First-principles data

| formula | symmetry | system | method | remark | result | observed |
|---|---|---|---|---|---|---|
| Ti3PtSi4 | Pm | +3% (001) biaxial strain, out-of-plane dimension fixed | PBE | - | average DOS within approximately ±0.2 eV of the Fermi level 0.660 states/eV per atom; elastic strain energy 26.74 meV/atom; mean in-plane stress σ∥ (positive = tensile) 8.822 GPa | - |
| Mn2FeCo | P4/mmm | -1% uniaxial strain along [001] | revPBE | - | DOS at the Fermi level 0.801 states/eV per atom; mean carrier speed at the Fermi energy 2.601 10⁵ m/s; spin polarisation in the vicinity of the Fermi level 80.03 %; largest on-site spin moment 2.614 Bohr magnetons; elastic strain energy 0.476 meV/atom; σ_uniaxial (tensile > 0) -1.410 GPa | - |
| hcp Ru | P63/mmc | - | r2SCAN | - | average DOS within approximately ±0.2 eV of the Fermi level 0.731 states/eV per atom; mean carrier speed at the Fermi energy 7.287 10⁵ m/s | - |
| TiTaAl2 | Pmmm | - | SevenNet-0 (machine-learned potential) | - | Voigt–Reuss–Hill shear modulus 25.45 GPa; Young's modulus E in the Hill approximation 72.08 GPa; Poisson's ratio νH in the Hill approximation 0.416; speed of sound (longitudinal, polycrystalline) 4.984 km/s; polycrystalline transverse sound velocity 1.889 km/s; θD from the mean sound velocity 250.8 K | - |
| simple cubic germanium | - | - | WC | - | average DOS within approximately ±0.2 eV of the Fermi level 0.485 states/eV per atom; mean carrier speed at the Fermi energy 14.12 10⁵ m/s; Voigt–Reuss–Hill shear modulus 22.80 GPa; Young's modulus E in the Hill approximation 61.95 GPa; elastic constant C11 159.0 GPa; elastic constant C12 29.76 GPa | Ge (Fd-3m): shear modulus 56.4 GPa (treated as isotropic solid); Ge (cubic, Fd-3m): Young's modulus 130.3 GPa (298 K) |
| SiSn | P63mc | - | LDA | without LO-TO splitting | highest-frequency Γ mode without LO–TO splitting 356 1/cm | - |
| beta-tridymite SiO2 | P63/mmc | -1% biaxial strain in the (0001) plane | PBEsol | - | unit-cell edge length a 5.207 Å; lattice constant c 8.648 Å; density 1.966 g/cm3; mean nearest-neighbour distance 1.603 Å; shortest Si–neighbor distance in the first coordination shell 1.601 Å; distance from Si to its farthest first-shell neighbor 1.609 Å | unstrained SiO2 (high tridymite, P63/mmc): a = 5.03, c = 8.22 Å (above 200 C), density 2.2 g/cm³ (high-temperature form) |
| YTlBr4 | Cmmm | under uniaxial strain of +2.25% in the [001] direction | PBEsol | - | volume per atom 37.9 Å^3/atom | - |
| Ag2CuSn | P21/m | under uniaxial strain of -0.5% in the [001] direction | PBEsol | - | unit-cell edge length a 4.892 Å; b lattice parameter 4.585 Å; lattice constant c 5.981 Å; density 9.853 g/cm3; mean nearest-neighbour distance 2.743 Å; shortest Cu–neighbor distance in the first coordination shell 2.703 Å | - |
| GePtS2Se2 | P3m1 | +3% (0001) biaxial strain, out-of-plane dimension fixed | PBE+D3(BJ) | doubtful: the average over energy may be far from the value at the Fermi level itself, and can even change the other way | average DOS within approximately ±0.4 eV of the Fermi level 0.195 states/eV per atom | - |
| Rb2PbO3 | Cmcm | under uniaxial strain of -0.8% in the [100] direction | PBEsol | - | elastic strain energy 0.288 meV/atom; σ_uniaxial (tensile > 0) -0.485 GPa | - |
| ordered Hf0.5Ti0.5MoS4 | C2/m | - | PET-MAD-S 1.6 (machine-learned potential) | - | volume per atom 19.5 Å^3/atom | - |
| CsBaI3 | Pnma | under uniaxial strain of -0.75% in the [001] direction | r2SCAN | - | me* 1.01 m0 | - |
| YSc2In2N5 | Amm2 | - | HSE06 | doubtful: it includes the strain energy of another functional's geometry | relative energy vs. I4mm ordering -0.002 meV/atom | - |
| W3MoO8 | - | sheet | PW91 | - | ionisation energy 6.49 eV | - |
| wurtzite gallium antimonide | - | biaxially strained by +0.5% in the (0001) plane | r2SCAN | without LO-TO splitting | highest-frequency Γ mode without LO–TO splitting 224 1/cm | GaSb (F-43m): highest zone-centre phonon 226 cm⁻¹ (by Raman scattering, on a bulk sample) |
| BaCaZn2Ge2 | P-6m2 | - | PBE | - | E_f -0.48 eV/atom | - |
| W2MoCrN4 | P-3m1 | - | WC | doubtful | theoretical band gap 0.00 eV | - |
| Ta2VCN2 | P3m1 | - | SevenNet-l3i5 (machine-learned potential) | - | elastic constant C44 109.7 GPa; Poisson's ratio νH in the Hill approximation 0.306; speed of sound (longitudinal, polycrystalline) 6.383 km/s; polycrystalline transverse sound velocity 3.373 km/s; θD from the mean sound velocity 514.5 K | - |
| HfTi3O8 | C2/m | +0.8% uniaxial strain along [001] | PET-OMat-S (machine-learned potential) | - | volume per atom 11.2 Å^3/atom | - |
| lithium bismuthide (Li3Bi) | P63/mmc | - | PBEsol+D3(BJ) | without LO-TO splitting | highest-frequency Γ mode without LO–TO splitting 443 1/cm | - |
| TaVCo | Amm2 | - | PBE | - | unit-cell edge length a 8.053 Å; b lattice parameter 4.930 Å; lattice constant c 8.375 Å | - |
| B2 YZn | Pm-3m | +2% biaxial strain in the (111) plane, other dimensions held | PET-MAD-S 1.6 (machine-learned potential) | - | min. optical phonon freq. at Γ (imag. as negative) 128.8 1/cm | - |
| Nb3AlC2 | P63/mmc | - | r2SCAN | - | volume per atom 13.4 Å^3/atom | - |
| L10 TiGa | - | biaxially strained by +1.2% in the (001) plane | r2SCAN | - | average DOS within approximately ±0.2 eV of the Fermi level 0.644 states/eV per atom; mean carrier speed at the Fermi energy 4.635 10⁵ m/s; elastic strain energy 2.324 meV/atom; mean in-plane stress σ∥ (positive = tensile) 2.262 GPa | - |
| TaPtS4 | P2/m | pressurized to 1.5 GPa | PBE+D3(BJ) | - | average DOS within approximately ±0.2 eV of the Fermi level 0.565 states/eV per atom | - |
| PdSn4 | Ccce | - | r2SCAN+rVV10 | - | theoretical band gap 0.00 eV | - |
| rock salt silver chloride | - | biaxially strained by +0.5% in the (001) plane | LDA | - | me* 0.25 m0 | unstrained AgCl (Fm-3m): electron mass 0.43 m_e (polaron mass, cyclotron resonance) |
| Cu4In | P-6m2 | - | r2SCAN | - | average DOS within approximately ±0.2 eV of the Fermi level 0.262 states/eV per atom | - |
| ordered Hf0.5Zr0.5N | P-6m2 | - | MS2 | doubtful: it includes the strain energy of another functional's geometry | E_f -1.79 eV/atom | - |
| Cd2SeTe | P-6m2 | at 3 GPa | PBE | - | volume per atom 25.0 Å^3/atom | - |
| W2TaReS8 | P-6m2 | - | PBE+D3(BJ) | - | E_f -0.87 eV/atom | - |